Crystal; Space group; Case; lab value; Functional; Remark; Result
L21 Cu₂TiIn; -; -; -; r2SCAN; -; E_f -0.16 eV per atom
MnTi₃Se₆(0001) surface; R3̄; -; -; r2SCAN; -; WF 4.01 eV
CaNiH₃; Pm3̄m; -; -; r2SCAN; -; E_f -0.52 eV per atom
zinc blende CdS(110) surface; -; -; -; r2SCAN; -; specific surface energy 0.46 J m-2
FeIr₇; Fm3̄m; -; -; r2SCAN; -; "volumetric mass density 20.73 g/cc; E_compound − E_competing phases -18 meV per atom; cohesive energy 6.89 eV per atom; DOS(EF) 0.73 per eV per atom"
NaAgCdS₂(101̄1) surface; P3m1; -; -; r2SCAN+rVV10; may be polar; specific surface energy 0.47 J m-2
AgAlS₂; P3m1; -; AgAlS2 (I-42d): band gap 3.13 eV (single crystal, room-temperature gap); HSE06; -; "calculated lowest direct bandgap 2.94 eV; calculated band gap with SOC 2.84 eV"
Ti₃Be₂Si₃; Cmcm; -; -; r2SCAN; -; magnetic moment per atom 0.00 μB per atom
Fe₅CoGa₂; P4̄m2; -; -; revTPSS; -; "volumetric mass density 8.72 g/cc; DOS(EF) 0.71 per eV per atom"
CuCdAlTe₃; Cm; -; -; r2SCAN; -; "volumetric mass density 5.44 g/cc; E_compound − E_competing phases 17 meV per atom; cohesive energy 3.02 eV per atom"
Rh5AgZn6; Immm; -; -; r2SCAN; -; "energy to release solid Zn 0.61 eV per Zn atom; mass of zinc liberated in step 1 relative to initial sample mass 6.4 %"
LuPdGa; P6̄2m; -; -; r2SCAN; -; V/N 18.4 Å³ per atom
Na₃Mg₂SbS₆; C2/m; -; -; HSE06; -; calculated energy gap 2.01 eV
In₂Te₂Se; Cc; -; -; r2SCAN+rVV10; -; E_f -0.49 eV per atom
V₃Mo₂B₆(151) surface; Cmmm; -; -; r2SCAN; -; specific surface energy 3.17 J m-2
Ba₇Hf(BO₃)₆; R3̄; -; -; r2SCAN; -; magnetic moment per atom 0.00 μB per atom
Mg2VO4; I41/amd; j: 0.1, double counting: following, bands: pbesol, kelvin: 600; -; PBEsol+DMFT at 600 K with J = 0.1 eV, paramagnetic; -; "DMFT bandgap Eg in the PM phase 1.0 eV; largest long-lived local moment along one axis in paramagnetic DMFT 0.90 μ_B; highest DMFT-calculated instantaneous local moment along the quantization axis 1.45 μ_B"
BiGaO4; P2/c; -; -; HSE06; -; calculated energy gap 1.31 eV
K2Na4Be2O5; P42/mnm; -; -; r2SCAN; -; V/N 13.4 Å³ per atom
YPtCu; Pnma; -; -; r2SCAN; -; calculated energy gap 0.00 eV
BiInTe; P21/m; -; -; r2SCAN+rVV10; -; bulk elastic modulus 25 GPa
AgHg₂GaS₄; I4̄2m; -; -; r2SCAN; -; magnetic moment per atom 0.00 μB per atom
ordered Sn₀.₇₅Ge₀.₂₅(113) surface; P4̄m2; -; -; r2SCAN; -; specific surface energy 0.70 J m-2
CoNiSi₄; R3̄m; -; -; r2SCAN; -; bulk elastic modulus 188 GPa